Simulation summary

| Crystal | Case | Theory | Mean atomic volume [Å^3/atom] | expt. |
|---|---|---|---|---|
| aluminum nitride | (11-20)-plane biaxial strain: -1.5% | rSCAN | 10 | unstrained AlN (P63mc): volume 10.43 Å³/atom (diffraction) |
| rutile-type tungsten dioxide | - | PBE+D3(BJ) | 11 | WO2 (P21/c): volume 11.09 Å³/atom (diffraction) |